{"formula": "TaNbVN3", "sg": "Pm", "xc": "DFT (PBE)", "cell volume per atom [Å³ per atom]": 10.2}
{"formula": "tetragonal ZnCaF₄", "sg": "No. 123", "xc": "GW (G₀W₀@PBE)", "computed lowest direct bandgap [eV]": 7.363}
{"formula": "TaNbO5", "sg": "Pmc21", "case": "+3% biaxial strain in the (010) plane", "xc": "DFT (PBE)", "cell volume per atom [Å³ per atom]": 18.9}
{"formula": "rhombohedral ZnPbSe₂", "sg": "No. 166", "case": "under 1 GPa", "xc": "r2SCAN meta-GGA", "average DOS within approximately ±0.2 eV of the Fermi level [states/eV per atom]": 0.025}
{"formula": "hexagonal ZnSe", "measured": "volume 22.39 Å³/atom (diffraction)", "xc": "TPSS", "cell volume per atom [Å³ per atom]": 23.3}
{"formula": "MgAl2", "sg": "Fd-3m", "xc": "MEAM (force field)", "softest optical mode frequency at q = 0 (negative if unstable) [cm⁻¹]": 128.1}
{"formula": "ZrTaC2", "sg": "R-3m", "xc": "DFT (PBEsol)", "cell volume per atom [Å³ per atom]": 11.7}
{"formula": "hexagonal NaK₅S₃", "sg": "No. 189", "xc": "DFT-LDA", "cell volume per atom [Å³ per atom]": 29.8}
{"formula": "body-centered cubic Ni", "case": "under 2.5 GPa", "xc": "DFT-LDA", "average DOS within approximately ±0.2 eV of the Fermi level [states/eV per atom]": 1.804, "average electron speed at the Fermi level [10⁵ m/s]": 2.952}
{"formula": "rhombohedral InAuAsCl", "sg": "No. 160", "xc": "MACE-MPA-0 (machine-learned potential)", "cell volume per atom [Å³ per atom]": 29.8}
{"formula": "trigonal Pb₂ZrBa₃O₉", "sg": "No. 164", "xc": "DFT (PBEsol)", "electron band mass [m_e]": 0.22}
{"formula": "tetragonal Ru₂YP₂", "sg": "No. 139", "case": "-1% uniaxial strain parallel to [001]", "xc": "r2SCAN+SOC", "cell volume per atom [Å³ per atom]": 15.5}
{"formula": "trigonal Mo₄STe₇", "sg": "No. 156", "case": "-1.2% isotropic strain within the (0001) plane", "xc": "rev-vdW-DF2", "unit-cell edge length a [Å]": 3.446, "cell length c [Å]": 27.86, "crystal density [g/cc]": 7.588, "average distance from each atom to its closest neighbor [Å]": 2.675, "d_min(Te–first shell) [Å]": 2.715, "longest Te bond length in the first coordination shell [Å]": 2.733}
{"formula": "trigonal FeCr₁₀Sb₆", "sg": "No. 162", "xc": "DFT (PBE)", "maximum local spin moment [Bohr magnetons]": 3.150}
{"formula": "trigonal FeMoPBi", "sg": "No. 156", "case": "shear strain of +1.12% between the [0001] and [11̄00] directions", "xc": "DFT-LDA", "total magnetic moment per atom [Bohr magnetons per atom]": 0.00}
{"formula": "trigonal CdPbTe₂", "sg": "No. 156", "xc": "PET-OMAD-S (machine-learned potential)", "cell volume per atom [Å³ per atom]": 39.7}
{"formula": "monoclinic AlAgB₄C₄", "sg": "No. 10", "xc": "DFT (PBE)", "cell volume per atom [Å³ per atom]": 9.7}
{"formula": "LiNiO2", "sg": "P4/mmm", "case": "+1.5% biaxial strain in the (110) plane", "xc": "WC", "total magnetic moment per atom [Bohr magnetons per atom]": 0.00}
{"formula": "tetragonal LiPrOS", "sg": "No. 129", "xc": "r2SCAN meta-GGA", "total magnetic moment per atom [Bohr magnetons per atom]": 0.50}
{"formula": "hexagonal ScBe₅", "sg": "No. 191", "case": "-1% isotropic strain within the (0001) plane", "xc": "DFT (PBEsol)", "average DOS within approximately ±0.2 eV of the Fermi level [states/eV per atom]": 0.286}
{"formula": "Ni2CuSn", "sg": "F-43m", "measured": "Ni2CuSn (Fm-3m): volume 13.05 Å³/atom (diffraction)", "xc": "MACE-MPA-0 (machine-learned potential)", "cell volume per atom [Å³ per atom]": 13.4}
{"formula": "WMoS4", "case": "sheet, +4% biaxial strain in its plane", "xc": "PET-OMat-S (machine-learned potential)", "remark": "without LO-TO splitting", "maximum zone-center phonon frequency (no LO-TO splitting) [cm⁻¹]": 427}
{"formula": "monoclinic Y₂Cs₂S₃O", "sg": "No. 6", "xc": "MACE-MPA-0 (machine-learned potential)", "cell volume per atom [Å³ per atom]": 27.3}
{"formula": "rhombohedral Ti₈C₅", "sg": "No. 166", "case": "+1.5% isotropic strain within the (0001) plane", "xc": "r2SCAN meta-GGA", "cell volume per atom [Å³ per atom]": 12.6}
{"formula": "trigonal VNbTa₂C₂", "sg": "No. 156", "xc": "rev-vdW-DF2", "remark": "doubtful: it includes the strain energy of another functional's geometry", "E_f [eV per atom]": -0.54}
{"formula": "tetragonal NbTaRb₂O₆", "sg": "No. 123", "xc": "DFT-LDA", "softest optical mode frequency at q = 0 (negative if unstable) [cm⁻¹]": -183.3}
{"formula": "Cu2GeHfO4", "sg": "P-3m1", "xc": "MACE-MPA-0 (machine-learned potential)", "VRH shear modulus G [GPa]": 31.65, "Young's modulus E in the Hill approximation [GPa]": 87.83, "elastic stiffness constant C11 [GPa]": 174.1, "elastic stiffness constant C12 [GPa]": 72.70, "elastic stiffness constant C13 [GPa]": 111.5, "elastic stiffness constant C33 [GPa]": 298.9}
{"formula": "cubic PtSi", "sg": "No. 198", "xc": "r2SCAN+SOC", "average DOS within approximately ±0.2 eV of the Fermi level [states/eV per atom]": 0.221}
{"formula": "tetragonal PbGeSi₄N₈", "sg": "No. 82", "xc": "DFT (PBE)", "computed bandgap [eV]": 1.67}
{"formula": "tetragonal ZnNiLa₂Sb₄", "sg": "No. 115", "case": "-1.6% isotropic strain within the (110) plane", "xc": "DFT (PBE)", "cell volume per atom [Å³ per atom]": 25.2}
{"formula": "GeSi3O8", "sg": "Immm", "case": "+3% biaxial strain in the (010) plane, other dimensions held", "xc": "rigid-ion Morse (force field)", "remark": "without LO-TO splitting", "maximum zone-center phonon frequency (no LO-TO splitting) [cm⁻¹]": 961}
{"formula": "tetragonal Ga₂CdGeN₄", "sg": "No. 82", "case": "+1.5% isotropic strain within the (001) plane", "xc": "WC", "hole conductivity effective mass (directional harmonic mean) [m_e]": 0.290}